{"compound": "rhombohedral cesium hexafluoroaurate(V) (CsAuF₆)", "space_group": "R-3", "system": "(11-20)-oriented surface, 11.9 Å film", "method": "WC", "calculated band gap [eV]": 2.37}
{"compound": "tetragonal ordered PbSnS₀.₅Se₁.₅(110) slab", "space_group": "P4mm", "system": "14.9 Å film", "method": "GGA-PBEsol", "calculated band gap [eV]": 0.27}
{"compound": "HfZrN2O", "space_group": "I4mm", "method": "mTASK", "calculated band gap [eV]": 2.74}
{"compound": "ScTiRu6B", "space_group": "F-43m", "method": "HSE12s", "calculated band gap [eV]": 0.00}
{"compound": "monoclinic MgCd₂Se₃(110) slab", "space_group": "C2/m", "system": "11.2 Å film", "method": "r²SCAN", "calculated band gap [eV]": 1.24}
{"compound": "tetragonal Ca₂MgCu₄(101) slab", "space_group": "I4/mcm", "system": "9.0 Å film", "method": "HSE", "calculated band gap [eV]": 0.00}
{"compound": "orthorhombic Fe₅Co₆Al(001) slab", "space_group": "Immm", "system": "11.9 Å film", "method": "HSE", "calculated band gap [eV]": 0.00}
{"compound": "tetragonal Zr₂WSi₂", "space_group": "P4/mbm", "method": "HSE", "calculated band gap [eV]": 0.00}
{"compound": "monoclinic Y₆ZnSe₅(010) slab", "space_group": "C2/m", "system": "12.1 Å film", "method": "r²SCAN", "calculated band gap [eV]": 0.00}
{"compound": "cubic palladium diselenide (PdSe₂)", "space_group": "Pa-3", "system": "(010)-oriented surface, 15.0 Å film", "method": "optB88-vdW", "calculated band gap [eV]": 0.00, "experiment": "bulk PdSe2 (Pbca): band gap 0.4 eV (powder, resistivity)"}
{"compound": "HfTaC2", "space_group": "P4/nmm", "system": "(100) surface, 9.6 Å film", "method": "GGA-PBEsol", "calculated band gap [eV]": 0.00}
{"compound": "tetragonal ordered Si₄Sn₂.₅Ge₀.₅C", "space_group": "I-42m", "method": "HSE", "calculated band gap [eV]": 0.00}
{"compound": "triclinic Zn₃Cd₃Sn₅GeAs₁₂", "space_group": "P1", "method": "HSE", "calculated band gap [eV]": 0.49}
{"compound": "Hf₆Sb₂As", "system": "(10-10)-oriented film, about 13 Å thick (on the ordered crystal's own axes), with Nb for the outermost Hf", "method": "HSE", "calculated band gap [eV]": 0.00}
{"compound": "rhombohedral BaHfAs₂(11-20) slab", "space_group": "R-3m", "system": "10.0 Å film", "method": "DFT-LDA", "calculated band gap [eV]": 0.00}
{"compound": "monoclinic Sn₂BiSbSeS₄", "space_group": "Cm", "method": "HSE", "calculated band gap [eV]": 0.22}
{"compound": "monoclinic V₈Mo₄Cr(110) slab", "space_group": "C2/m", "system": "7.6 Å film", "method": "r²SCAN+rVV10", "calculated band gap [eV]": 0.00}
{"compound": "trigonal SrZn₂P₂(11-20) slab", "space_group": "P-3m1", "system": "8.1 Å film", "method": "HSE", "calculated band gap [eV]": 1.92, "experiment": "bulk SrZn2P2 (P-3m1): band gap 1.7 eV (powder, diffuse reflectance)"}
{"compound": "rhombohedral ordered Ta₀.₂₅Nb₀.₇₅S₂", "space_group": "R-3m", "method": "r²SCAN+D3(BJ)", "calculated band gap [eV]": 0.00}
{"compound": "cubic ScAuCuGa(110) slab", "space_group": "F-43m", "system": "4.5 Å film", "method": "EV93", "calculated band gap [eV]": 0.00}
{"compound": "orthorhombic ordered Ga₀.₅Al₀.₅As₀.₅Sb₀.₅(010) slab", "space_group": "Pmm2", "system": "10.5 Å film", "method": "WC", "calculated band gap [eV]": 0.48}
{"compound": "tetragonal Sc₃CuAl₂(101) slab", "space_group": "P4/mmm", "system": "6.1 Å film", "method": "HISS", "calculated band gap [eV]": 0.00}
{"compound": "B-Ta2O5", "space_group": "C2/c", "system": "(001) surface, 13.4 Å film", "method": "HSEsol", "calculated band gap [eV]": 4.23, "experiment": "bulk Ta2O5 (phase not stated): band gap 3.9 eV"}
{"compound": "orthorhombic CdSn₂S₃", "space_group": "Imm2", "system": "nanosheet, 1 layer", "method": "HSE", "calculated band gap [eV]": 1.74}